Computed values

In2Al5AsSb6 (P1), neutral In interstitial, 28-atom cell, from the pure elements by LDA (remark: doubtful: it includes the strain energy of another functional's geometry) → E_form 1.92 eV
zinc-blende ZnSe, (110) face, 12.0 Å film by r2SCAN → VBM depth below vacuum 5.95 eV; vs measured: ionisation energy = 6.82 eV ((110) face)
ordered Ge0.5Si0.5O2 (No. 65), (010) face, 12.4 Å film by PBE+D3 → electron affinity (EA) 5.67 eV
SbI3Cl8 (No. 2) by PBE+D3(BJ) → unit-cell edge length a 7.086 Å, length of lattice vector b 7.114 Å, c-axis length 7.686 Å, ρ 3.429 g/cc, mean nearest-neighbour (NN) spacing 2.444 Å, average Cl nearest-neighbor distance 2.410 Å; vs measured: a = 7.09 Å (single crystal, single-crystal X-ray diffraction, on the paper's own axes)
Sn2Pt2Se3S5, sheet by PBEsol (remark: doubtful) → electron affinity (EA) 4.83 eV
SnNbS4 (P3m1) by r2SCAN → density of states within about 0.4 eV of the Fermi energy 0.313 states/eV per atom
YScInN3 (Pmmm) by PBEsol → formation energy -1.23 eV atom⁻¹
rutile SnO2 (P42/mnm), (001) surface, 6.4 Å film by PBE+D3(BJ) (remark: doubtful: it includes the strain energy of another functional's geometry) → surface energy σ 1.97 J/m^2
W2MoSi6 (No. 21), (001) face, 6.6 Å film by PBE → WF 4.27 eV
Ge3Si3N8 (C2), B substituting for Si (site 2 of 2), 1 in 6 by LDA → unit-cell edge length a 9.228 Å, length of lattice vector b 6.522 Å, c-axis length 6.498 Å, mean dopant-site bond length (CN = 4) 1.602 Å, change in average atomic volume -2.491 %
Pb5S2Se2Te (No. 107) by PET-OMAD-S (machine-learned potential) → atomic volume 28.6 A^3/atom
Ta6CN5 (Amm2) by PBE → density of states within about 0.4 eV of the Fermi energy 0.131 states/eV per atom, Hill-averaged shear modulus G_H 180.1 GPa, aggregate Young's modulus Y (VRH) 450.1 GPa
YCI (No. 12), 2D slab, 1 layer by PET-OMAD-S (machine-learned potential) (remark: doubtful: it includes the strain energy of another functional's geometry) → formation energy -0.99 eV atom⁻¹
orthorhombic PtSi (Pnma), (001) surface, 12.0 Å film by LDA → density of states within about 0.2 eV of the Fermi energy 0.302 states/eV per atom
niobium carbide, (001)-cut slab, about 11 Å thick, with Hf for the outermost Nb by PBE → density of states within about 0.2 eV of the Fermi energy 0.312 states/eV per atom
ThBi2 (No. 129), (100) face, 6.8 Å film by PET-OMat-S (machine-learned potential) → surface energy σ 0.81 J/m^2
BiSbTe3 (No. 1), neutral V_Te center (site 9 of 9), 30-atom cell, from the pure elements by LDA (remark: doubtful: it includes the strain energy of another functional's geometry) → E_form 1.63 eV
MoSSe (No. 156) by r2SCAN+D3(BJ) → unit-cell edge length a 3.234 Å, c-axis length 25.36 Å, ρ 5.987 g/cc, mean nearest-neighbour (NN) spacing 2.445 Å, average layer spacing d_avg 6.339 Å; vs measured: MoSSe (P3m1): a = 3.25 Å (film, 1 layer, 13 K, STM height profile)
GaAl5As6 (No. 12) by PBE → density of states within about 0.4 eV of the Fermi energy 0.284 states/eV per atom
Sc4In4AlGaN10 (No. 6) by HSE03 → calculated E_g 2.75 eV
IrWO5 (No. 38), neutral V_W center, 28-atom cell by PBE → density of states within about 0.4 eV of the Fermi energy 0.473 states/eV per atom
CdZnSnGeO6 (No. 146), Al_Sn center, 1 in 4 by PBE+D3(BJ) (remark: doubtful) → net spin magnetic moment per cell 0.000 μ_B, maximum local spin moment 0.000 μ_B
Y2ScInN4 (No. 166), (11-20) face, 5.0 Å film by LDA → calculated E_g 0.29 eV
CdHgSSe (No. 160), (11-20) face, 8.4 Å film by PBE+D3 → electron affinity (EA) 4.46 eV
AgPb4O4Cl (P4/n), sheet, 2 layers by LDA → electron affinity (EA) 3.34 eV
ordered LiBr0.75Cl0.25 (No. 221), S_Br center, 1 in 12 by PBE → unit-cell edge length a 5.432 Å, mean dopant-site bond length (CN = 6) 2.668 Å, change in average atomic volume 0.285 %
Mo3ReS8 (No. 25), neutral V_S center (site 2 of 4), 24-atom cell, from the pure elements by PBE+D3(BJ) → E_form 1.68 eV
Cd3Hg3SeS2Te3 (No. 8) by Stillinger-Weber (force field) → incompressibility 50 GPa
ZrTiN2 (R-3m), (11-20) surface, 7.8 Å film by PBEsol → WF 2.85 eV
SrCuP (No. 194), (11-20) face, 4.1 Å film by PBE → VBM depth below vacuum 3.35 eV
HfVSi (No. 129), Al_Si center, 1 in 8 by AM05 (remark: doubtful: it includes the strain energy of another functional's geometry) → ΔE_sub 1.90 eV
ordered Si2.5Ge1.5C (No. 119), (100) face, 5.4 Å film by optB88-vdW → calculated E_g 0.00 eV